DFT (LDA) predicts that Y2Cr2C3 (C2/m, #12) (+2% biaxial strain in (001), no Poisson relaxation) has a computed band gap E_g of 0.00 eV. HSE06+D3 gives C6H18Si2Se (C2/c, #15) a computed band gap E_g of 5.43 eV. DFT-PBEsol predicts that alpha-trilithium antimonide ((0001) in-plane biaxial strain of +2.4%) has a computed band gap E_g of 0.52 eV. Experimentally, Li3Sb (hexagonal, P63/mmc) has a band gap of 1.0 eV (n-type photocathode). vdW-DF3-opt2 gives IrRh4 (I4/m, #87) a computed band gap E_g of 0.00 eV. PBEsol+U predicts that CmS2 (Fm-3m, #225) has a computed band gap E_g of 0.00 eV. DD-RSH-CAM predicts that B8P6SbAs (Amm2, #38) has a computed band gap E_g of 1.72 eV. DFT-HSE06 predicts that MoPt2Se3Te3 (P3m1) has a computed band gap E_g of 0.00 eV. DFT-HSE06 gives Cd5ZnS2Te4 (Cm, #8) ((001) in-plane biaxial strain of +3%) a computed band gap E_g of 1.21 eV. HSE06+D3(BJ) predicts that ordered Zr0.5Ti0.5SeTe (P3m1, #156) (at p = 4.5 GPa) has a computed band gap E_g of 0.00 eV. B3PW91 gives LiSr2AuO4 (P4/mmm) a computed band gap E_g of 3.28 eV. PBEsol+D3 predicts that Ag3PS4 (silver orthothiophosphate) (I-42m, #121) ((001) in-plane biaxial strain of -3%) has a computed band gap E_g of 1.13 eV. Experiment gives unstrained Ag3PS4 (Pmn21) a band gap of 2.43 eV (powder, diffuse reflectance). SG4 gives Y8P4TeSe3 (Imm2) (at 0.5 GPa) a computed band gap E_g of 0.00 eV. DFT-HSE06 predicts that Nb2TaW6 (C2/m, #12) has a computed band gap E_g of 0.00 eV. M06-2X predicts that C5H10N2O6 (P21, #4) (at p = 6 GPa) has a computed band gap E_g of 9.55 eV. r2SCAN+D3(BJ) gives C18H12N4 (P-1) (remark: doubtful: the cell isn't fully relaxed) a computed band gap E_g of 1.65 eV. optB88-vdW predicts that Ta7Mo (R-3m, #166) has a computed band gap E_g of 0.00 eV.